At the r2SCANh level, ordered Hg₀.₇₅Cd₀.₂₅Se in Pmn2₁ shows a calculated VBM–CBM gap of 0.3 eV. At the r²SCAN level, ZnSe shows a cell volume per atom of 23 Å^3/atom. In experiments on it, the volume is 22.55 Å³/atom (diffraction). According to HSE, Sc₆GeTe₅ in C2/m has a calculated VBM–CBM gap of 0.0 eV. At the r²SCAN level, MnP-type PdGe shows a net magnetization of 0.0 μB per atom. According to r2SCAN+U, Ba₇CrTi₂₀O₃₆ in P1 (remark: the magnetic order is undecided) has a largest site-resolved magnetic moment of 3.00 μ_B, a saturation magnetic polarisation Js of 0.00 T and an energy advantage of parallel spin alignment over the best alternative arrangement of -16 meV per magnetic atom. At the r2SCAN+rVV10 level, a (110)-oriented ordered Mg₀.₅Zn₀.₅SiAs₂ surface in I4̄ shows a surface energy σ of 0.9 J/m^2. According to HSE, Bi2O2Se in I4/mmm has a calculated lowest direct bandgap of 2.12 eV and a bandgap calculated with spin–orbit coupling (SOC) of 0.82 eV. At the HSE level, AgHg₂GaSe₄ in I4̄2m shows a calculated VBM–CBM gap of 0.6 eV.